Simulation summary

r²SCAN run on Cu2CaF8 (I422) finished: shear modulus G = 7 GPa, tensile modulus = 20 GPa
r2SCAN+rVV10 run on Cd3Tl2Sb3 (C2/m) finished: density ρ = 7.91 g cm⁻³, decomposition energy (negative if stable) = 0 meV per atom, cohesion energy = 2.24 eV per atom
r²SCAN run on LaZn4 (Cmcm) finished: mean atomic volume = 19.4 A^3/atom; vs observed: volume 20.01 Å³/atom (296 K, diffraction)
r²SCAN run on MnBiS2Cl (Pnma) finished: calculated energy band gap = 1.52 eV
PBE run on TiUPa (P63/mmc) finished: magnetic moment = 0.00 μB/atom
PBEsol run on RbAlMo2O8 (rubidium aluminum molybdate) (P-3m1) finished: density ρ = 3.57 g cm⁻³
PBE+U run on Fe6Ba2O11 (R3) finished: calculated minimum direct energy gap = 1.87 eV
r²SCAN run on Sn2Ga2In2Mn6Mg (P6/mmm) finished: density ρ = 6.71 g cm⁻³, cohesion energy = 3.01 eV per atom, density of states at the Fermi level = 0.686 per eV per atom
r²SCAN run on AlPt4Y (P63mc) finished: formation energy = -1.03 eV per atom
HSE06 run on LiSiB (F-43m) finished: mean atomic volume = 10.3 A^3/atom
r2SCAN+rVV10 run on ZrZnN2 (P63mc) finished: density ρ = 6.28 g cm⁻³, decomposition energy (negative if stable) = -51 meV per atom, cohesion energy = 5.49 eV per atom
r2SCAN+rVV10 run on Th2LuTe7 (P21/m) finished: mean atomic volume = 32.4 A^3/atom
HSE06 run on chalcopyrite silver aluminium sulfide finished: formation energy = -0.91 eV per atom
r²SCAN run on Cd4Bi5 (R-3m) finished: magnetic moment = 0.00 μB/atom
r²SCAN run on Pd6GeSbP (P-6) finished: density ρ = 10.24 g cm⁻³, decomposition energy (negative if stable) = 34 meV per atom, cohesion energy = 4.28 eV per atom, density of states at the Fermi level = 0.47 per eV per atom
PBE run on Rh3VNb4 (P-4m2) finished: magnetic moment = 0.13 μB/atom
HSE06 run on Sn3PO4Br3 (R3) finished: calculated minimum direct energy gap = 4.17 eV
r2SCAN+D4 run on AgCd2Xe2I5 (Cm) finished: mean atomic volume = 46.2 A^3/atom
HSE06 run on NiCrO4 (nickel chromate) (Cmcm) finished: calculated minimum direct energy gap = 3.42 eV, density ρ = 4.13 g cm⁻³
r2SCANh run on LaPbO2Cl (Cmcm) finished: calculated energy band gap = 4.13 eV
an optimally tuned hybrid with spin-orbit coupling run on Rb2Li2SiO4 (P-1) finished: calculated energy band gap = 7.48 eV
PBE+U run on Ag2FeO3 (C2/m) finished: mean atomic volume = 13.6 A^3/atom
HSE06 run on Y3PS3 (R3c) finished: calculated energy band gap = 1.57 eV
PBE run on LaScB2O6 (R-3) finished: density ρ = 4.15 g cm⁻³, decomposition energy (negative if stable) = 9 meV per atom, cohesion energy = 7.01 eV per atom